Computed values

With hybrid DFT (HSE06), we obtain for magnesium dimolybdate (MgMo2O7) in P21/c a volume of 16.2 Å³/atom. In the lab, it shows a volume of 15.68 Å³/atom (diffraction).

With r²SCAN+rVV10, we obtain for Li2In2GeSe6 in Cc a volume of 25.8 Å³/atom. Experimentally, Li2In2GeSe6 (Cc) has a volume of 25.68 Å³/atom (296 K, diffraction).

With r²SCANh, we obtain for Li6ScZr2N5 in Cm a volume of 10.9 Å³/atom.

With r²SCAN+U, we obtain for BaV10O17 in C2/c a volume of 10.8 Å³/atom.

With DFT (r2SCAN), we obtain for Co3PtAl4 in R-3m a volume of 12.3 Å³/atom.

Calculations on Sr16Bi8Sc6InRhO48 in P-1 with r²SCANh yield a volume of 13.7 Å³/atom.

With DFT (r2SCAN), we obtain for Hf4Ti3In2PbB6N2 in P3m1 a volume of 13.3 Å³/atom.

With hybrid DFT (HSE06), we obtain for Al2(CN2)3 in R-3c a volume of 10.7 Å³/atom.